Calculated properties

Q: What does v2-sregTM give for a sheet of Ni3GaTe2 [P63/mmc] (4 layers)?
A: The theoretical energy band gap is 0.00 eV.

Q: What does HSE give for Bi2Sn2Au3 [C2/m, #12]?
A: The theoretical energy band gap is 0.00 eV.

Task: estimate the HSE result for PdCs2S2 [Immm, #71].
Answer: theoretical energy band gap 2.23 eV

Task: estimate the HSE06+D3 result for a nanosheet of SnGa2I6 [R3, #146] (2-layer slab).
Answer: theoretical energy band gap 2.89 eV

Q: What does HSE give for a (10-11) slab of Cr6Ta7 [R-3m, #166] (film thickness 4.2 Å)?
A: The theoretical energy band gap is 0.00 eV.

Task: estimate the HSE result for a (100) slab of InGeTe3 [P2_1/m, #11] (film thickness 11.1 Å).
Answer: theoretical energy band gap 0.00 eV

Q: What does LDA give for VHf2C3 [I4/mmm, #139]?
A: The theoretical energy band gap is 0.00 eV.

Task: estimate the r2SCAN+SOC result for a (100) slab of Pt2ZrSi2 [P4/nmm, #129] (film thickness 7.8 Å).
Answer: theoretical energy band gap 0.00 eV

Q: What does GGA-PBEsol give for a (010) slab of AlGaSSe2 [Cc, #9] (film thickness 23.0 Å)?
A: The theoretical energy band gap is 1.96 eV.

Q: What does GGA-PBEsol give for a (001) slab of vanadium [Im-3m, #229] (film thickness 8.9 Å)?
A: The theoretical energy band gap is 0.00 eV.
When bulk V (Im-3m) is measured, the band gap is 0 eV (a metal, no gap).

Task: estimate the HSE12s result for MnBaP2Se8 [P-3, #147].
Answer: theoretical energy band gap 0.00 eV

Task: estimate the GGA-PBEsol result for GaAgScLa [F-43m, #216].
Answer: theoretical energy band gap 0.00 eV

Q: What does HSE give for a (11-20) slab of ZnPtBa [P-6m2, #187] (film thickness 13.2 Å)?
A: The theoretical energy band gap is 0.00 eV.

Q: What does LDA give for InGa3P3Sb [P3m1]?
A: The theoretical energy band gap is 0.00 eV.

Q: What does HSE give for the (100) surface of Rb2KOCl [Cmcm] (4.1 Å film)?
A: The theoretical energy band gap is 1.76 eV.

Task: estimate the PBEsol+DMFT result for NbZr3C2N2 [P-6m2, #187].
Answer: theoretical energy band gap 0.00 eV

Task: estimate the GGA-PBEsol result for the (100) surface of Sr2Pd [I4/mcm] (14.9 Å film).
Answer: theoretical energy band gap 0.00 eV

Task: estimate the HSE result for the (100) surface of Ag5Ga4 [I4/mmm] (9.9 Å film).
Answer: theoretical energy band gap 0.00 eV

Task: estimate the HSE result for a (010) slab of Ni5Si [Cmmm, #65] (film thickness 20.4 Å).
Answer: theoretical energy band gap 0.00 eV

Q: What does HSE give for the (111) surface of Hf2Ru6C [Fm-3m] (13.7 Å film)?
A: The theoretical energy band gap is 0.00 eV.

Q: What does HSE give for AlCoTi [I4mm, #107]?
A: The theoretical energy band gap is 0.00 eV.

Q: What does GGA-PBEsol give for AlCaAsO [P6_3mc, #186]?
A: The theoretical energy band gap is 2.03 eV.

Task: estimate the HISS result for CoV2BaO8 [P-3, #147] (remark: doubtful: the run may have ended in a false, metastable or unconverged electronic or spin state).
Answer: theoretical energy band gap 2.68 eV

Q: What does HISS give for a (100) slab of PdK2Te2 [Immm, #71] (film thickness 10.0 Å)?
A: The theoretical energy band gap is 0.00 eV.

Task: estimate the HSE result for the (110) surface of Heusler ScPd2Al [Fm-3m] (8.9 Å film).
Answer: theoretical energy band gap 0.00 eV

Q: What does HSE12s give for PdCoLaSb2 [P4/nmm, #129]?
A: The theoretical energy band gap is 0.00 eV.

Task: estimate the LDA result for a (001) slab of CuHf2Si4 [Cmcm, #63] (film thickness 5.5 Å).
Answer: theoretical energy band gap 0.00 eV

Q: What does HSE give for a (010) slab of LiSbS [P2_1/m, #11] (film thickness 10.9 Å) (remark: doubtful: the cells may differ in a second way, such as a distortion that only some of them made, so their differences needn't come from the stated change)?
A: The theoretical energy band gap is 0.00 eV.

Q: What does HSE give for a (110) surface slab of Pt2Nb (about 10 Å thick, with titanium in place of the outermost niobium)?
A: The theoretical energy band gap is 0.00 eV.

Q: What does BEEF-vdW give for Y2ScTe2 [P4/mbm]?
A: The theoretical energy band gap is 0.00 eV.

Q: What does r²SCAN give for the (100) surface of Ca2Zr3O8 [C2/m] (10.5 Å film)?
A: The theoretical energy band gap is 4.15 eV.

Q: What does HSE give for Ga3Al4B3P8As2 [Cm, #8]?
A: The theoretical energy band gap is 1.26 eV.